Calculated properties

orthorhombic Ca2Si (Pnma, No. 62), uniaxial strain ε = -1% along [010] by DFT (r2SCAN) => theoretical smallest valence-to-conduction band gap at the same k-point 0.595 eV; vs measured: unstrained Ca2Si (Pnma): band gap = 0.9 eV (298 K, from conductivity slope or optical absorption edge, not stated which)
NiMn (R-3m), +3% biaxial strain in the (0001) plane by DFT (LDA) => lattice parameter a 2.472 angstrom, lattice parameter c 11.85 angstrom, mass density 9.025 g/cc, mean nearest-neighbour distance 2.437 angstrom, shortest Mn nearest-neighbour distance 2.437 angstrom, distance from Mn to its farthest first-shell neighbor 2.472 angstrom
Pb3SnSeTe3 (P4/mmm, No. 123) by DFT (LDA) => average volume per atom 30.4 Å³/atom
TaReS2Se2 (P-6m2) by PBE+D3(BJ) => mass density 8.740 g/cc, mean nearest-neighbour distance 2.491 angstrom, lattice parameter a 3.297 angstrom, lattice parameter c 11.89 angstrom, avg. NN distance at the Re site (6 neighbors) 2.517 angstrom
Ti2CN (R-3m, No. 166), external pressure of 2.5 GPa by optB86b-vdW => theoretical band-gap energy 0.00 eV
ordered Sr0.5Ca0.5MnBi2 (P4mm, No. 99), uniaxial strain ε = +2.4% along [100] by DFT-PBEsol (remark: not the ground state) => average volume per atom 27.5 Å³/atom
ordered AgAl0.5In0.5Te2 (I-4, No. 82), +1.6% biaxial strain in (001), no Poisson relaxation by HSE06@PBE => theoretical smallest valence-to-conduction band gap at the same k-point 1.283 eV
NaTiNBr (R3m, No. 160), (0001) plane strained biaxially by +1.5% by DFT-PBEsol => magnetization M 0.25 μB per atom
InS (P-6m2, No. 187), lattice fixed to that of InSe by GW (G0W0@PBE) => theoretical smallest valence-to-conduction band gap at the same k-point 0.971 eV; vs measured: unstrained InS (orthorhombic, Pnnm): smallest direct gap = 2.58 eV (single crystal, 10 K, optical absorption)
HfTi2VO8 (Cm), +1.5% biaxial strain in the (001) plane by DFT-PBE => maximum local spin moment 0.946 μB, E_strained − E_unstrained 4.861 meV per atom, mean in-plane stress σ∥ (positive = tensile) 4.210 GPa
LaRhGe3 (I4mm, No. 107), (110) plane strained biaxially by +1.5% by DFT (r2SCAN) => average volume per atom 20.2 Å³/atom
Cr3Si-type Nb3Al, (001) plane strained biaxially by -1% by RPBE => density of states within about 0.2 eV of the Fermi energy 1.340 states/eV per atom